With PBE, we obtain for the (001) surface of MnP-type PdSi (space group Pnma) (18.3 Å film) (remark: doubtful: it includes the strain energy of another functional's geometry) a surface energy of 1.52 J/m2. Calculations on InGaSSe (space group R3m, no. 160) with LDA (VWN) yield a hole mass (harmonic mean over directions) of 0.156 m_e. Calculations on Y4P2SeS2 (space group P-42m) with PBEsol (remark: doubtful: it includes the strain energy of another functional's geometry) yield an energy of mixing from Y4P2Se3 and Y4P2S3 in the P-43m structure of -3.933 meV/atom. Calculations on LuAlGa2O6 (space group Cm) with PBEsol yield a density of 6.163 g/cm³, a mean distance to the nearest neighbour of 1.865 Å, a lattice constant a of 11.49 Å, a lattice constant b of 3.174 Å, a lattice constant c of 6.847 Å and a β of the conventional cell of 109.2 °. With LDA, we obtain for a sheet of Sb8TeS11 an energy of formation of -0.23 eV/atom. Calculations on Ti2Pt2GeSi (space group R3m, no. 160) with PBEsol yield an elastic constant C13 of 113.6 GPa, an elastic constant C33 of 294.1 GPa, an elastic constant C44 of 60.74 GPa, a Poisson's ratio (Hill average) of 0.326, a longitudinal speed of sound in a polycrystal of 5.264 km/s and a transverse speed of sound in a polycrystal of 2.677 km/s. Calculations on the (10-10) surface of Al2GaB3N3P3 (space group P31m, no. 157) (14.3 Å film) with PBE yield a surface energy of 1.22 J/m2. With HSE06, we obtain for a nanosheet of Pt3Se2S4 (remark: doubtful: it includes the strain energy of another functional's geometry) an energy of mixing from PtSe2 and PtS2 as such sheets of 4.874 meV/atom. Calculations on AlFe (space group Pm-3m, no. 221) with PBE yield a density of states within about 0.2 eV of the Fermi level of 1.085 states/eV per atom, a mean Fermi velocity of 3.203 10⁵ m/s, a spin polarisation near the Fermi level of -74.55 % and a largest spin moment on one atom of 0.704 μB. In the lab, AlFe (Pm-3m) shows an ordered moment of 0 μB (for Fe). Calculations on Li2MgPb (space group P63/mmc) with RPBE yield a computed band gap of 0.00 eV. Calculations on the (110) surface of Fe2PtNi3 (space group P4/mmm, no. 123) (3.6 Å film) with PBEsol yield a mean distance to the nearest neighbour of 2.402 Å, a distance between the film's outermost nuclei of 1.934 Å and a shortest distance between two atoms of 2.370 Å. With r2SCAN, we obtain for the (111) surface of nickel disilicide (NiSi2) (space group Fm-3m, no. 225) (6.3 Å film) a work function of 4.63 eV. As measured, NiSi2 (Fm-3m) has a work function of 5.03 eV. With r2SCAN, we obtain for the (100) surface of PbSnSe2 (space group P4/nmm, no. 129) (6.5 Å film) a computed smallest direct gap of 1.070 eV. With PBE, we obtain for Na2TaBiO6 (space group P4/mmm, no. 123) a lattice constant a of 4.080 Å, a lattice constant c of 8.173 Å, a density of 6.490 g/cm³, a mean distance to the nearest neighbour of 2.168 Å and a mean distance from Bi to its 6 nearest neighbours of 2.070 Å. With PBEsol, we obtain for a neutral Pb antisite on the Se site in Pb3MgSe2Te2 (space group R-3m, no. 166) (32-atom cell, from the pure elements) a defect formation energy of 2.82 eV. Calculations on the (010) surface of In4N3Cl3 (space group Cm, no. 8) (7.6 Å film) with PBEsol yield an ionization energy of 5.52 eV. With PBE, we obtain for the (10-10) surface of Hf2CO (space group R-3m, no. 166) (3.8 Å film) a surface energy of 2.17 J/m2. With PBEsol, we obtain for a (110) film of CuSn4 (about 8 Å thick, with Al for the outermost Sn) (remark: doubtful) a density of states within about 0.2 eV of the Fermi level of 0.359 states/eV per atom. Calculations on a neutral Zr antisite on the Ti site in ZrTi3N4 (space group Pm-3m, no. 221) (32-atom cell, from the pure elements) with PBEsol yield a defect formation energy of 0.10 eV. With PBEsol, we obtain for Ge substituting for Al (site 1 of 2) in ScAl3 (space group P4/mmm) (under -1.5% of biaxial strain in the (001) plane, 8.33% Ge) a density of states within about 0.4 eV of the Fermi level of 0.349 states/eV per atom. With PBEsol, we obtain for the (11-20) surface of Ti2AlC MAX phase (space group P63/mmc) (6.1 Å film) a surface energy of 2.64 J/m2. Calculations on K substituting for Na in Cs2NaInF6 (space group Fm-3m) (1 in 4) with WC (remark: doubtful: it includes the strain energy of another functional's geometry) yield a substitution energy of 0.12 eV. Calculations on the (100) surface of ZrTiO4 (space group I-4m2) (7.8 Å film) with HSE06 yield a computed band gap of 4.65 eV. Experiment gives bulk ZrTiO4 (alloy, Pbcn) a band gap of 3.65 eV (diffuse reflectance at room temperature). Calculations on a neutral vacancy on the Br sublattice in lithium bromide (LiBr) (space group I4/mmm, no. 139) (under +2% of biaxial strain in the (001) plane, 32-atom cell) with r2SCAN yield a computed widest gap near the Fermi level of 3.745 eV and a computed gap between filled and empty levels of 0.858 eV. When undoped LiBr (NaCl structure, Fm-3m) is measured, the band gap is 7.6 eV.